Q: What does DFT (LDA) give for W4SeTe7 (Pm) (remark: doubtful: it includes the strain energy of another functional's geometry)?
A: The heat of formation is -0.15 eV/atom.

Q: What does DFT-PBE give for InTiO3 (Pm-3m)?
A: The cell length a is 3.919 angstrom, the ρ is 5.813 g/cc and the average distance from each atom to its closest neighbor is 2.122 angstrom.

Task: estimate the DFT-PBE result for GeSi4 (Cm) (biaxial ε∥ = +0.5%, (100) plane).
Answer: atomic volume 21.3 A^3/atom

Q: What does PBE+U give for Sr3V2AlO9 (Cm)?
A: The atomic volume is 11.7 A^3/atom.

Q: What does PBE0@PBE give for SnGeSiN4 (Cm)?
A: The computed bandgap energy is 3.02 eV.

Q: What does DFT-PBE give for NbMo (Cmmm)?
A: The atomic volume is 16.9 A^3/atom.

Q: What does DFT-r2SCAN give for a sheet of MoReSe4?
A: The electron work function is 4.48 eV.

Task: estimate the DFT-PBEsol result for LaAl4 (I4/mmm) (keeping the SrAl4 lattice).
Answer: average distance from each atom to its closest neighbor 2.774 angstrom and average of the 16 shortest interatomic distances from the La site 3.469 angstrom

Q: What does PBE+U give for Cu5MnF8 (R-3m)?
A: The atomic volume is 13.3 A^3/atom.

Q: What does rev-vdW-DF2 give for BePbF4 (Pnma)?
A: The cell length a is 8.988 angstrom, the lattice constant b is 5.389 angstrom, the unit-cell edge length c is 7.244 angstrom, the ρ is 5.532 g/cc, the average distance from each atom to its closest neighbor is 1.691 angstrom and the shortest Pb–neighbor distance in the first coordination shell is 2.345 angstrom.
As measured, BePbF4 (Pnma) has a = 8.435, b = 5.341, c = 6.875 Å (diffraction, on the paper's own axes).

Q: What does HSE06@PBE give for Ba2LaTaO6 (C2/m)?
A: The computed bandgap energy is 5.32 eV.

Task: estimate the DFT-PBEsol result for Fe4Co2PtNi (Amm2).
Answer: electronic DOS in a window of about ±0.2 eV centered on the Fermi energy 0.857 states/eV per atom, spin polarisation near the Fermi level -61.00 % and maximum spin magnetic moment on a single atom 2.713 μ_B

Q: What does GLLB-SC give for SnSi3O8 (C2/m) (biaxial ε∥ = +0.5%, (100) plane)?
A: The electron effective mass is 0.43 mₑ.

Q: What does DFT-PBE give for TaMo2Co8Ni (Pmm2)?
A: The computed bandgap energy is 0.00 eV.

Task: estimate the DFT-PBE result for Ruddlesden-Popper Ba2ZrO4 (I4/mmm).
Answer: heat of formation -3.08 eV/atom

Q: What does SCAN give for zinc blende InP (F-43m)?
A: The heat of formation is -0.35 eV/atom.
As measured, InP (F-43m) has a formation enthalpy of -88.7 kJ/mol (298 K).

Q: What does DFT-r2SCAN give for Bi3TiAl2O9 (P4/mmm) (remark: doubtful)?
A: The electronic DOS in a window of about ±0.4 eV centered on the Fermi energy is 0.182 states/eV per atom.

Task: estimate the BLYP result for Al (Im-3m) (under 2 GPa pressure).
Answer: atomic volume 17.9 A^3/atom
As measured, Al (Fm-3m) at ambient pressure has a volume of 16.41 Å³/atom (diffraction).

Q: What does DFT-PBEsol give for hexagonal WN (P-6m2)?
A: The ρ0λ within the basal plane is 5.406 10⁻¹⁶ Ω m² and the c-axis resistivity–mean free path product is 4.828 10⁻¹⁶ Ω m².

Q: What does DFT-PBEsol give for GeSi2O6 (C2) (+1.5% shear strain between [010] and [100])?
A: The strain-induced change in total energy is 0.239 meV atom⁻¹ and the stress in shear is 0.391 GPa.

Q: What does DFT-PBE give for Pb2Sn2SeSTe2 (Pm) (biaxial ε∥ = -1%, (001) plane)?
A: The strain-induced change in total energy is 1.275 meV atom⁻¹ and the mean in-plane stress σ∥ (positive = tensile) is -0.657 GPa.

Q: What does MACE-MPA-0 (machine-learned potential) give for Ni3Au3Sn2 (Pmm2)?
A: The lowest zone-center optical phonon frequency (negative if imaginary) is 22.25 cm⁻¹.

Q: What does DFT-PBEsol give for rutile-type TaO2?
A: The electronic DOS in a window of about ±0.2 eV centered on the Fermi energy is 0.423 states/eV per atom.

Task: estimate the rev-vdW-DF2 result for AlGaN2 (Pmma).
Answer: computed smallest valence-to-conduction band gap at the same k-point 1.945 eV